{"formula": "trigonal GeSb4Te7", "case": "+3% shear deformation between [0001] and [1-100]", "xc": "LDA", "calculated smallest direct gap [eV]": 0.212}
{"formula": "MnP-type ZrTe", "sg": "Pnma", "case": "+4.5% shear deformation between [010] and [001]", "xc": "r2SCAN", "density of states within about 0.2 eV of the Fermi level [states/eV per atom]": 0.397, "energy relative to the unstrained cell [meV/atom]": 7.756, "shear stress [GPa]": 2.213}
{"formula": "C6H6I2N2O", "sg": "P-1", "xc": "DD-RSH-CAM", "calculated band gap [eV]": 4.12}
{"formula": "Pd4Co4Si3Ge", "sg": "I4mm", "case": "lattice parameters set to Pd4Pt4Si3Ge values", "xc": "HISS", "net moment [μB/atom]": 0.46}
{"formula": "C4H8N2O2Se", "sg": "P-1", "case": "ε_biax = +1% in the (010) plane, all other strains zero", "xc": "rVV10", "energy relative to the unstrained cell [meV/atom]": 0.248, "mean in-plane stress, positive in tension [GPa]": 0.360}
{"formula": "MnPd2Ag", "sg": "P4/mmm", "case": "at 16 GPa", "xc": "PBEsol+SOC", "net moment [μB/atom]": 1.07}
{"formula": "infinite-layer SrNiO2", "xc": "PBEsol+SOC", "density of states within about 0.2 eV of the Fermi level [states/eV per atom]": 0.699, "largest spin moment on one atom [μB]": 0.425, "largest orbital moment on one atom, in size [μB]": 0.064}
{"formula": "Cd3Mg3TeS3Se2", "sg": "Cm", "xc": "revM06", "calculated band gap [eV]": 3.50}
{"formula": "Sr8SnPbO12", "sg": "R-3", "case": "+1% uniaxial deformation along [11-20]", "xc": "HSE06", "onset of strong absorption (10 per μm) [eV]": 4.462, "reflectance at 589 nm [%]": 10.06, "refractive index at 589 nm": 1.929, "extinction coefficient at 589 nm": 0.000, "refractive index at 193 nm": 2.353, "extinction coefficient at 193 nm": 0.450}
{"formula": "N2O", "sg": "Pnma", "xc": "HSE06+D3", "remark": "doubtful: the differences between the cells may be largely numerical noise or rounding", "mean electron mass [m_e]": 1.62}
{"formula": "WMo5N3", "sg": "P3m1", "case": "(0001) plane strained biaxially by +2%", "xc": "PET-MAD-S 1.6 (machine-learned potential)", "energy relative to the unstrained cell [meV/atom]": 12.45, "mean in-plane stress, positive in tension [GPa]": 8.317}
{"formula": "ordered Sn0.5Ge0.5S2", "case": "isolated sheet, lattice parameters set to SnGeSe4 values", "xc": "r2SCAN", "calculated band gap [eV]": 1.32}
{"formula": "LaScO3", "sg": "P2/c", "xc": "PBEsol", "mean distance from the Sc site to its 6 nearest neighbours [Å]": 2.157}
{"formula": "BeCu2PbTe4", "sg": "P1", "xc": "PBEsol", "volume [Å³/atom]": 27.1}
{"formula": "CuMnO2", "sg": "P-1", "xc": "TASK", "largest spin moment on one atom [μB]": 3.852, "experiment": "ordered moment 3.05 μB (triclinic, magnetically ordered, powder, for Mn, earlier neutron diffraction)"}
{"formula": "CaBi2S4", "sg": "I422", "xc": "GW (G₀W₀@HSE06)", "calculated smallest direct gap [eV]": 1.580}
{"formula": "ordered AlP0.5As0.5", "sg": "Pmn21", "case": "-1.2% uniaxial deformation along [010]", "xc": "PBEsol", "mean electron mass [m_e]": 0.32}
{"formula": "TiAu4", "sg": "I4/m", "case": "(001) plane strained biaxially by -1%", "xc": "HSE06", "remark": "doubtful: the average over energy may be far from the value at the Fermi level itself, and can even change the other way", "density of states within about 0.2 eV of the Fermi level [states/eV per atom]": 0.386}
{"formula": "RbKSrCr2O8", "sg": "R3m", "case": "ε_biax = +4.5% in the (0001) plane, all other strains zero", "xc": "HLE16", "calculated smallest direct gap [eV]": 2.924}
{"formula": "SrPbMgH6", "sg": "P3m1", "case": "lattice parameters set to BaSrMgH6 values", "xc": "PBEsol", "bulk modulus [GPa]": 26}
{"formula": "CsMg3CdAs3", "sg": "Pmm2", "xc": "WC", "hole mass (harmonic mean over directions) [m_e]": 0.373}
{"formula": "C3H4I2O2", "sg": "P21/c", "case": "P = 0.5 GPa", "xc": "r2SCAN+D3(BJ)", "hole mass (harmonic mean over directions) [m_e]": 1.960}
{"formula": "MgBeZn4S6", "sg": "Cm", "case": "+2% uniaxial deformation along [100]", "xc": "r2SCAN0", "calculated band gap [eV]": 4.79}
{"formula": "C14H12N2Te4", "sg": "P-1", "case": "P = 2 GPa", "xc": "EV93", "density of states within about 0.4 eV of the Fermi level [states/eV per atom]": 0.098}